Simulation summary

| compound | symmetry | experiment | method | remark | net magnetization [μB per atom] |
|---|---|---|---|---|---|
| Bi3 Rb1 S5 | Pnma | - | r2SCAN+rVV10 | - | 0.00 |
| I2 N3 Sc1 Zr2 | R3m | - | r2SCAN+rVV10 | - | 0.00 |
| Bi2 O3 S2 | Cmme | - | r2SCAN+rVV10 | - | 0.00 |
| Al1 As1 Cu1 O5 | Pnma | - | r2SCAN+U | - | 0.00 |
| Sc2InN3 | Amm2 | - | r2SCAN meta-GGA | - | 0.00 |
| Lu2 O5 Zn2 | Pc | - | r2SCAN meta-GGA | - | 0.00 |
| Ag1 Ge1 Te2 | C2/m | - | r2SCAN+rVV10 | - | 0.00 |
| Ba2 Bi1 | I4/mmm | - | r2SCAN+rVV10 | - | 0.00 |
| SrZnAl2S5 | Pna21 | - | r2SCAN meta-GGA | - | 0.00 |
| Ta2Au2Ge | P4/n | - | r2SCAN meta-GGA | - | 0.00 |
| As3 Nb1 Ni2 | Pmmn | - | r2SCAN+rVV10 | - | 0.00 |
| As4 Bi3 Sc1 | R$\bar{3}$m | - | r2SCAN+rVV10 | - | 0.00 |
| Ba2HfIrO6 | Cmmm | - | r2SCAN meta-GGA | - | 0.00 |
| V5Cr2B12 | Immm | - | r2SCAN meta-GGA | - | 0.00 |
| Mn2Rh2S5 | R3m | - | r2SCAN+rVV10 | - | 0.00 |
| Bi1 Mo1 O5 Sm1 | P4/m | - | r2SCAN+rVV10 | 4f moments left out; the magnetic order is undecided | 0.00 |
| Cu2 O3 Ta1 | P1 | - | r2SCAN meta-GGA | - | 0.00 |
| Cd2Ga3P3Se2 | Cmc21 | - | r2SCAN+rVV10 | - | 0.00 |
| Cu2 La2 O5 | Pbam | - | r2SCAN+U | - | 0.00 |
| Cr1 Mg1 O6 Pr2 | P$\bar{1}$ | - | HSE06 hybrid DFT | 4f moments left out | 0.00 |
| Heusler Co$_{2}$FeSi | - | saturation moment per atom 1.5 μB (Heusler L2_1, low temperature magnetometry) | r2SCAN meta-GGA | - | 1.50 |
| Pt1 S4 Sb2 | P2$_{1}$/c | - | r2SCAN+rVV10 | - | 0.00 |
| Al5 Fe3 | P4/mmm | - | r2SCAN meta-GGA | - | 0.00 |
| Cr1 Ir2 | Cmcm | - | r2SCAN meta-GGA | - | 0.00 |